Crystal, Symmetry, Case, Theory, Result, lab value
tantalum monocarbide, P3m1, -, r2SCAN, D(E) averaged from about 0.2 eV below to about 0.2 eV above EF 0.695 states/eV per atom, -
In2AlNAs2, P3m1, -, r2SCAN, D(E) averaged from about 0.2 eV below to about 0.2 eV above EF 0.094 states/eV per atom, -
Ga3PAs2, P3m1, -, r2SCAN, C33 163.7 GPa; C44 44.32 GPa; isotropic Poisson ratio (VRH) 0.240; Vickers hardness (empirical model) 7.529 GPa; longitudinal sound speed in the polycrystalline material 5.460 km/s; transverse sound velocity vt of the polycrystalline aggregate 3.195 km/s, -
vanadyl molybdate, I4mm, -, PBEsol, volume per atom 16.3 Å³ per atom, VMoO5 (P4/n): volume = 13.30 Å³/atom (diffraction)
Li2TaNbO6, R3, at 5 GPa, HSE06@PBE, computed lowest direct band-gap energy E_dir 6.005 eV, -
SrAuMnAs2, I-4m2, -, PBEsol, a-axis length 4.150 Å; lattice parameter c 12.15 Å; density ρ 7.766 g/cm^3; average nearest-neighbor distance 2.724 Å; smallest first-neighbour distance of manganese 2.581 Å; distance from manganese to the furthest atom in its first coordination sphere 2.581 Å, -
zirconium(IV) sulfide, Pca21, -, PBEsol, hole effective mass mh* harmonically averaged over directions 0.362 m_0, -
Li2CuSb, Fm-3m, -, PBE, D(E) averaged from about 0.2 eV below to about 0.2 eV above EF 0.334 states/eV per atom; mean carrier speed at the Fermi energy 6.239 10⁵ m/s, -